Computed values

iron trigallide in P42/mnm, tetragonal; the RPA on formation and cohesion (on r²SCAN's orbitals); formation energy E_f at the RPA level: -0.24 eV/atom; RPA cohesive energy: 3.34 eV/atom [observed: formation enthalpy = -99.2 kJ/mol (powder, 298 K, direct synthesis calorimetry)]
Sc6CN2 in C2/m, monoclinic; the RPA on formation and cohesion (on r²SCAN's orbitals); formation energy E_f at the RPA level: -1.10 eV/atom; RPA cohesive energy: 5.57 eV/atom
Sc6TeSe5 in C2/m; the RPA on formation and cohesion (on r²SCAN's orbitals); formation energy E_f at the RPA level: -1.65 eV/atom; RPA cohesive energy: 4.80 eV/atom
Sc8ZrN6 in R-3; the RPA on formation and cohesion (on r²SCAN's orbitals) (remark: from hcp Zr); formation energy E_f at the RPA level: -1.63 eV/atom